cubic Fe4Ga3Si (space group #229) by r2SCAN meta-GGA -> formation enthalpy 0.08 eV atom⁻¹
tetragonal K5AgO2Te (space group #123) by AK13 (remark: doubtful) -> orientationally averaged effective hole mass (harmonic average) 3.544 m_e
monoclinic C6H8I2N2Ni (space group #13) by DFT-LDA (remark: doubtful) -> orientationally averaged effective hole mass (harmonic average) 3.772 m_e
Pd by DFT (PBEsol) -> average DOS within approximately ±0.2 eV of the Fermi level 2.226 states/eV per atom, average Fermi velocity 2.979 10⁵ m/s, isotropic shear modulus μ (Hill approximation) 52.87 GPa, VRH-averaged elastic modulus E 146.1 GPa, second-order elastic constant C11 245.5 GPa, second-order elastic constant C12 185.2 GPa [observed: shear modulus = 44.1 GPa (polycrystal, 293 K), Young's modulus = 121 GPa (isotropic mean value), C11 = 227.1 GPa (cubic, single crystal), C12 = 176 GPa (fcc, 298 K)]
NbRh (space group Pmma) by DFT (PBEsol) -> formation enthalpy -0.43 eV atom⁻¹
tetragonal NbSn4 (space group #121) by optPBE-vdW (remark: doubtful: it includes the strain energy of another functional's geometry) -> formation enthalpy 0.08 eV atom⁻¹
tetragonal RuCo6Ni (space group #123) by r2SCAN meta-GGA -> average DOS within approximately ±0.2 eV of the Fermi level 0.860 states/eV per atom, spin polarization near the Fermi level -59.95 %, isotropic shear modulus μ (Hill approximation) 84.65 GPa, VRH-averaged elastic modulus E 223.8 GPa, second-order elastic constant C11 263.4 GPa, second-order elastic constant C12 171.9 GPa
rhombohedral Ga7As6Sb (space group #160) by r2SCAN meta-GGA -> V/N 23.6 Å^3/atom
triclinic C28H24N2O4S4 (space group #2) by r2SCAN+D3(BJ) -> V/N 10.1 Å^3/atom [observed: volume = 10.78 Å³/atom (296 K, diffraction)]
cubic MnCr4Al (space group #216), lattice fixed to that of WCr4Al by r2SCAN meta-GGA -> average nearest-neighbor distance 2.499 Å, average nearest-neighbor distance at the 16-coordinate Mn site 2.819 Å
AuCu2Li (space group I-4m2) by DFT-LDA -> average DOS within approximately ±0.2 eV of the Fermi level 0.264 states/eV per atom, average Fermi velocity 9.750 10⁵ m/s
monoclinic Sr4Ga2Ge2BiAs (space group #6) by DFT (PBEsol) -> crystal density 5.028 g/cm3, average nearest-neighbor distance 2.735 Å, a-axis lattice constant 7.688 Å, lattice parameter b 4.253 Å, unit-cell parameter c 9.650 Å, cell angle beta (conventional cell) 105.8 °
tetragonal NbRhAu (space group #107) by MACE-MPA-0 (machine-learned potential) -> second-order elastic constant C11 190.6 GPa, second-order elastic constant C12 205.5 GPa, second-order elastic constant C13 140.6 GPa, second-order elastic constant C33 292.9 GPa, second-order elastic constant C44 67.78 GPa
tetragonal SrCaFeGeO6 (space group #131) by PET-OMat-S (machine-learned potential) -> shear sound speed (polycrystalline) 4.165 km s⁻¹, Θ_D (elastic) 607.5 K
ScAg5As (space group P4/mmm), on the lattice of ScPd5As by r2SCAN meta-GGA -> average DOS within approximately ±0.2 eV of the Fermi level 0.479 states/eV per atom
tetragonal BaPbTa2O6 (space group #123), (001) in-plane biaxial strain of -1% by r2SCAN meta-GGA -> average DOS within approximately ±0.2 eV of the Fermi level 0.327 states/eV per atom, energy difference ΔE with respect to the unstrained lattice 3.761 meV per atom, average in-plane stress (σ_xx + σ_yy)/2 (tensile > 0) -4.422 GPa